DFT results

L12 Rh<sub>3</sub>Ta (Pm-3m) | r2SCAN | lattice parameter a 3.864 angstrom | ρ<sub>calc</sub> 14.10 g/cc | avg. NN distance r<sub>NN</sub> 2.732 angstrom | minimum interatomic distance 2.732 angstrom; vs observed: a = 3.86 Å (L1_2)
iron(II) diphosphate (C2/m) | r2SCAN | lattice parameter a 6.513 angstrom | b-axis length 8.024 angstrom | unit-cell edge length c 4.688 angstrom
W<sub>5</sub>V<sub>3</sub> (Im-3m) | r2SCAN | lattice parameter a 6.193 angstrom
La<sub>2</sub>UO<sub>6</sub> (P-3m1) | HSE06 | lattice parameter a 3.921 angstrom | unit-cell edge length c 9.689 angstrom | ρ<sub>calc</sub> 7.876 g/cc | avg. NN distance r<sub>NN</sub> 2.217 angstrom | minimum interatomic distance 1.970 angstrom
D019 Ir<sub>3</sub>W | r2SCAN | lattice parameter a 5.510 angstrom | unit-cell edge length c 4.396 angstrom | ρ<sub>calc</sub> 21.86 g/cc | avg. NN distance r<sub>NN</sub> 2.712 angstrom | average bond length from W to its 12 closest atoms 2.735 angstrom; vs observed: a = 5.496, c = 4.39 Å (diffraction)
Au<sub>5</sub>Y<sub>4</sub>La (P4/mmm) | r2SCAN | lattice parameter a 3.617 angstrom | unit-cell edge length c 18.14 angstrom | ρ<sub>calc</sub> 10.35 g/cc | avg. NN distance r<sub>NN</sub> 3.105 angstrom | minimum interatomic distance 3.048 angstrom
Ir<sub>3</sub>Ru (Pm-3m), iron at the iridium position (FeIr), 1 in every 24 substituted | r2SCAN | lattice parameter a 3.823 angstrom | average distance from the impurity site to the 12 nearest atoms 2.700 angstrom | volumetric strain based on volume per atom -0.314 %
yttrium dicarbide (C2/m) | r2SCAN | lattice parameter a 5.168 angstrom | b-axis length 5.081 angstrom | unit-cell edge length c 6.132 angstrom
ordered Sc<sub>3</sub>Ga<sub>0.5</sub>Al<sub>0.5</sub> (Amm2) | r2SCAN | lattice parameter a 5.010 angstrom | b-axis length 6.283 angstrom | unit-cell edge length c 10.88 angstrom | ρ<sub>calc</sub> 3.553 g/cc | avg. NN distance r<sub>NN</sub> 3.041 angstrom | average bond length from Al to its 12 closest atoms 3.100 angstrom
YLaMg, (100) slab, thickness ≈ 8 Å | PBEsol | lattice parameter a 3.742 angstrom | b-axis length 12.83 angstrom | avg. NN distance r<sub>NN</sub> 3.252 angstrom | out-of-plane distance between the outermost atoms 5.622 angstrom
Pd<sub>4</sub>Pt<sub>2</sub>Y<sub>2</sub>B (I4/mmm) | r2SCAN | lattice parameter a 5.913 angstrom | unit-cell edge length c 8.359 angstrom
FeThH<sub>6</sub> (R-3m), uranium at the thorium position (UTh), 1 in every 4 substituted | PBEsol | lattice parameter a 4.336 angstrom | unit-cell edge length c 10.69 angstrom | average distance from the impurity site to the 12 nearest atoms 2.330 angstrom | volumetric strain based on volume per atom -2.248 %